Simulation summary

* Pb<sub>2</sub>SiGe<sub>3</sub> [Imm2, No. 44]: SevenNet-l3i5 (machine-learned potential) min. optical phonon freq. at Γ (imag. as negative) 31.38 1/cm
* KPO3 [R3m]: PBEsol formation energy from the elements -2.0 eV atom⁻¹; vs observed: KPO3 (monoclinic, P21/c): formation enthalpy -1246 kJ/mol
* baddeleyite (ZrO<sub>2</sub>), ε_[010] = -1.2%, uniaxial: PBEsol0 calculated minimum direct band gap 6.012 eV; vs observed: unstrained ZrO2 (monoclinic, P21/c): smallest direct gap 5.3 eV (electron energy loss spectroscopy)
* NaBaScWO6 [F-43m]: HSE06 calculated E<sub>g</sub> 3.8 eV
* ZrHfIr<sub>6</sub> [P4/mmm, No. 123]: r2SCAN mass density 19.19 g/cm³, mean nearest-neighbour (NN) spacing 2.785 Å, a-axis length 5.585 Å, c-axis lattice parameter 3.948 Å, mean distance between the hafnium site and the 12 closest atoms 2.788 Å
* Ga<sub>4</sub>SiO<sub>8</sub> [C2/m, No. 12], +4.5% equibiaxial strain in (001), other strain components zero: r2SCAN min. optical phonon freq. at Γ (imag. as negative) -82.33 1/cm, direction-averaged optical dielectric constant 3.632, mean long-wavelength refractive index 1.906
* Ti<sub>2</sub>MoS<sub>4</sub>Se<sub>2</sub> [P-6m2, No. 187]: r2SCAN+D3(BJ) (remark: without LO-TO splitting) highest phonon wavenumber at q = 0 (without LO–TO splitting) 410 1/cm
* Al<sub>3</sub>InSnO<sub>8</sub> [Cm, No. 8]: HSE06 (remark: doubtful: it includes the strain energy of another functional's geometry) E<sub>mix</sub> (ref. In<sub>4</sub>SnO<sub>8</sub> and Al<sub>4</sub>SnO<sub>8</sub>, both C2/m) 16.45 meV/atom
* GaAl<sub>2</sub>N<sub>3</sub> [P6<sub>3</sub>mc, No. 186], +0.5% isotropic strain within the (0001) plane: AM05 calculated minimum direct band gap 3.134 eV; vs observed: GaAl2N3 (alloy, P63mc): band gap 4.87 eV (film, optical transmittance and reflectance)
* AgMgBi [C2/m]: N12 volume per atom 24 Å³ per atom
* PdNiIn<sub>2</sub> [P4/mmm, No. 123]: LDA formation energy from the elements -0.3 eV atom⁻¹
* rhombohedral BaTiO<sub>3</sub>, +1.6% isotropic strain within the (11-20) plane: HISS calculated minimum direct band gap 5.254 eV; vs observed: unstrained BaTiO3 (tetragonal, P4mm): smallest direct gap 3.13 eV (single crystal, 298 K, from k^2 extrapolation, optical absorption edge)
* Mg2CoZn2Cu [C2/m]: r2SCAN+SOC density of electronic states g(E) within roughly 0.2 eV on either side of the Fermi level 0.411 states/eV per atom
* Ti<sub>6</sub>PtAu [Pm-3, No. 200]: WC density of electronic states g(E) within roughly 0.2 eV on either side of the Fermi level 1.154 states/eV per atom
* Cd<sub>3</sub>HgSeTe<sub>3</sub> [Amm2, No. 38], lattice fixed to that of Pb<sub>3</sub>HgSeTe<sub>3</sub>: r2SCAN mean nearest-neighbour (NN) spacing 2.766 Å, average distance from the Cd site to the atoms in its nearest-neighbour shell 3.287 Å
* Ni5Sn [R32]: PBEsol formation energy from the elements -0.1 eV atom⁻¹
* wurtzite GaN [P6<sub>3</sub>mc, No. 186]: LDA volume per atom 11 Å³ per atom; vs observed: volume 11.52 Å³/atom (diffraction)
* AgInSe<sub>2</sub> [P3m1, No. 156]: PBEsol calculated E<sub>g</sub> 0.0 eV; vs observed: AgInSe2 (chalcopyrite, I-42d): band gap 1.24 eV (direct)
* MgPt<sub>2</sub>Zn [P4/mmm, No. 123]: MS2 formation energy from the elements -0.7 eV atom⁻¹
* YAu4Sn [P6/mmm]: PET-OMat-S (machine-learned potential) volume per atom 21 Å³ per atom
* CaMgCu [I4mm]: PET-OMat-S (machine-learned potential) (remark: without LO-TO splitting) highest phonon wavenumber at q = 0 (without LO–TO splitting) 237 1/cm
* LaHfGe [Fmmm, No. 69]: HSE06 calculated E<sub>g</sub> 0.0 eV
* SrCuGa [P6<sub>3</sub>/mmc, No. 194]: HSE06 calculated E<sub>g</sub> 0.0 eV
* Au<sub>3</sub>Cu<sub>2</sub>In [P-6m2, No. 187], lattice fixed to that of Au<sub>3</sub>Ag<sub>2</sub>In: PBEsol min. optical phonon freq. at Γ (imag. as negative) 17.02 1/cm